Computed values

ordered Hf0.25Ti0.75O2 (space group Cmmm, #65) was studied in GFN1-xTB (tight binding), where its cell volume per atom equals 9.7 Å3/atom.
GaAl2SbAs2 (space group P3m1, #156) was studied in PBE, where its cell volume per atom equals 25.8 Å3/atom.
Ba3SrTa2O9 (space group P-3m1, #164) ((11-20) biaxial strain, ε = -2%) was studied in AM05, where its cell volume per atom equals 15.1 Å3/atom. As measured, unstrained Ba3SrTa2O9 (P63/mmc) has a volume of 16.34 Å³/atom (diffraction).
orthorhombic Cu2GeSe3 was studied in PET-OMat-S (machine-learned potential), where its cell volume per atom equals 22.3 Å3/atom. In experiments on Cu2GeSe3 (Cc), the volume is 21.48 Å³/atom (293 K, diffraction).
CaZrPd4Bi2 (space group R-3m, #166) ((0001) biaxial strain, ε = +1%) was studied in PBEsol, where its cell volume per atom equals 19.9 Å3/atom.
Nb5VN3 (space group Cm) was studied in PET-MAD-S 1.6 (machine-learned potential), where its cell volume per atom equals 13.0 Å3/atom.
Within EAM (force field), Co2PtPd (space group P4/mmm, #123) is found to have a cell volume per atom of 13.0 Å3/atom.
Within PBE, ordered Si0.5Ge0.5 (space group Cm, #8) (P = 1.5 GPa) is found to have a cell volume per atom of 21.6 Å3/atom.
ordered Hf0.6Ti0.4N (space group Immm, #71) was studied in SevenNet-l3i5 (machine-learned potential), where its cell volume per atom equals 11.0 Å3/atom.
Within PBE, LiBiO3 (space group R-3c, #167) is found to have a cell volume per atom of 12.4 Å3/atom.
ordered In0.5GaAl0.5O3 (space group R3, #146) ((0001) biaxial strain, ε = +0.75%) was studied in MACE-MPA-0 (machine-learned potential), where its cell volume per atom equals 10.4 Å3/atom.
ordered Sn0.4Si0.6 (space group Imm2, #44) was studied in PET-OMAD-S (machine-learned potential), where its cell volume per atom equals 25.3 Å3/atom.
Within PBEsol, cubic NbC (P = 4.5 GPa) is found to have a cell volume per atom of 10.8 Å3/atom. In the lab, NbC (Fm-3m) at ambient pressure shows a volume of 11.16 Å³/atom (diffraction).
Within PBEsol, ordered In0.625Ga0.375P0.375Sb0.625 (space group Pm, #6) ((100) biaxial strain, ε = +1.2%) is found to have a cell volume per atom of 29.1 Å3/atom.
Within PBE, HfZr2O6 (space group C2, #5) (ε_[001] = -1%, uniaxial) is found to have a cell volume per atom of 25.3 Å3/atom.
beta-Sn (space group I41/amd) was studied in r2SCAN, where its cell volume per atom equals 27.6 Å3/atom. Experiment gives it a volume of 27.06 Å³/atom (298 K, diffraction).
Within PBEsol, LiLaW2O8 (space group I-4, #82) ((001) biaxial strain, ε = -3%) is found to have a cell volume per atom of 12.7 Å3/atom.
Cs2AgCrCl6 (space group P-3m1, #164) (ε_[11-20] = +2%, uniaxial) was studied in PBE, where its cell volume per atom equals 31.7 Å3/atom.
hexagonal BaVSe3 (space group P63/mmc) was studied in PET-OMat-S (machine-learned potential), where its cell volume per atom equals 25.6 Å3/atom. In experiments on it, the volume is 24.87 Å³/atom (diffraction).
Within PET-OMat-S (machine-learned potential), Al4SbAs3 (space group P-43m) is found to have a cell volume per atom of 25.1 Å3/atom.
CaGaGeH (space group P3m1, #156) ((0001) biaxial strain, ε = -1%) was studied in PBE, where its cell volume per atom equals 17.7 Å3/atom. In the lab, unstrained CaGaGeH (P3m1) shows a volume of 17.90 Å³/atom (diffraction).
SrSi2 (space group P-3m1) was studied in PBE, where its cell volume per atom equals 23.7 Å3/atom. Measurements on SrSi2 (P4332) find a volume of 23.04 Å³/atom (diffraction).
Within PBE, ordered In0.5Ga0.25Al0.25P (space group R3m, #160) (ε_[11-20] = -2.4%, uniaxial) is found to have a cell volume per atom of 23.3 Å3/atom.
Within SevenNet-0 (machine-learned potential), ZnSnO3 (space group R32, #155) is found to have a cell volume per atom of 11.9 Å3/atom.
Within PBE, La2Ni7As4 (space group Pmn21, #31) is found to have a cell volume per atom of 15.6 Å3/atom.
Within PBE, ordered Ca0.5Sr0.5SnO3 (space group P4/mmm, #123) is found to have a cell volume per atom of 13.6 Å3/atom.
cubic AlP was studied in PET-OMat-S+D3(BJ) (machine-learned potential), where its cell volume per atom equals 20.3 Å3/atom.
HfSSe (space group P3m1, #156) was studied in PBE+D3(BJ) (remark: doubtful), where its cell volume per atom equals 22.9 Å3/atom.
SnWO5 (space group I4mm, #107) (P = 3 GPa) was studied in r2SCAN, where its cell volume per atom equals 18.0 Å3/atom.
Within PBEsol, KLaHfBiO6 (space group F-43m, #216) is found to have a cell volume per atom of 14.8 Å3/atom.
CoCdSb2S2 (space group Pm, #6) ((001) biaxial strain, ε = -1%) was studied in LDA, where its cell volume per atom equals 19.6 Å3/atom.
Within PBEsol, Mo6PtAl (space group Pm-3, #200) (ε_[110] = +1.5%, uniaxial) is found to have a cell volume per atom of 15.2 Å3/atom.